DFT results

r2SCAN gives NiTi₂N₃ (space group C2/m, monoclinic) a largest atomic moment of 0.87 μB, a magnetisation of 0.00 T and a lead of parallel spins over the best other order of -4 meV per magnetic atom.
r2SCAN+rVV10 predicts that Rb₂(NH₂)Cl (space group Pnma, orthorhombic) has a density of 2.91 g/cm³, an energy above competing phases of 23 meV/atom and a cohesive energy of 3.10 eV/atom.
r2SCAN predicts that CrSi3 (space group P6222) has an energy of formation of -0.07 eV/atom.
r2SCAN+rVV10 predicts that Bi₂IrSe₅ (space group P3̄, trigonal) (no spin) has an energy of formation of -0.33 eV/atom.
r2SCAN predicts that Pd₉Pt₆Cu₁₇ (space group Fm3̄m, cubic) has a bulk modulus of 189 GPa.
r2SCAN predicts that La₂PtGe₂ (space group P4₁2₁2, tetragonal) has a volume of 24.9 Å³/atom.
r2SCAN predicts that BaFeN (space group Cmcm) has a lead of the best altermagnetic order over the best other of -6.2 meV per magnetic atom.
HSEsol predicts that BaAgP (space group P63/mmc) has a theoretical band gap of 0.63 eV.
HSE06 gives MgGaBi (space group P3m1, trigonal) a theoretical band gap of 0.00 eV.
r2SCAN gives Cu₂InAlSe₂S₂ (space group P1, triclinic) a bulk modulus of 73 GPa.
r2SCAN predicts that orthorhombic molybdenum hemicarbide has a shear modulus of 156 GPa and a Young's modulus of 401 GPa. When it is measured, the shear modulus is 139 GPa (ultrasonic pulse-echo) and the Young's modulus is 351 GPa (ultrasonic pulse-echo).
r2SCAN with the RPA's correction predicts that the neutral Fe vacancy (VFe) in Fe₃CoAl₄ (space group I4/mmm, tetragonal) has an energy of a vacancy of Fe with the RPA's correction of 0.66 eV.